Al2CuAgO4 (space group P-6m2, no. 187), -3.6% biaxial strain in the (0001) plane, other dimensions held by PBEsol+D3(BJ) -> calculated lowest direct bandgap 2.039 eV
ZnCu2I4 (space group I-42m, no. 121) by DFT (r2SCAN) -> calculated lowest direct bandgap 2.133 eV [measured: ZnCu2I4 (I-42m): band gap 3.1 eV (film, optical absorption)]
ScTaO4 (space group I41/a) by hybrid DFT (HSE06) -> calculated lowest direct bandgap 5.865 eV
M'-LuTaO4 (space group P2/c), -1.2% biaxial strain in the (100) plane by DFT (r2SCAN) -> calculated lowest direct bandgap 4.909 eV
InS (space group Pnnm, no. 58), +1% biaxial strain in the (001) plane by hybrid DFT (HSE06) -> calculated lowest direct bandgap 2.490 eV [measured: unstrained InS (orthorhombic, Pnnm): smallest direct gap 2.58 eV (single crystal, 10 K, optical absorption)]
Pb5Se4Te (space group R3m), on the lattice of Hg5Se4Te by hybrid DFT (HSE06) -> calculated lowest direct bandgap 0.683 eV
InCsS2 (space group R-3m, no. 166) by hybrid DFT (HSE06) -> calculated lowest direct bandgap 3.004 eV, hole effective mass (harmonic mean over directions) 0.699 m0
SbOCl2Br (space group C2/m, no. 12) by DFT (LDA) -> calculated lowest direct bandgap 0.859 eV
InGaBP3 (space group P63mc), -2% biaxial strain in the (0001) plane by sX-LDA -> calculated lowest direct bandgap 0.322 eV
Al2PBi (space group I-42d, no. 122), -1.5% uniaxial strain along [001] by r2SCAN+D3(BJ) -> calculated lowest direct bandgap 1.101 eV
GaBiO4 (space group Cmmm), +6.75% shear strain between [100] and [001] by hybrid DFT (HSE06) -> calculated lowest direct bandgap 1.120 eV, strain energy 11.27 meV atom⁻¹, tangential stress 4.617 GPa
w-BN, +2.4% uniaxial strain along [1-100], other dimensions held by hybrid DFT (HSE06) -> calculated lowest direct bandgap 9.400 eV [measured: BN (hexagonal (h-BN), P63/mmc): smallest direct gap 6.4 eV (film, 300 K, photocurrent spectroscopy)]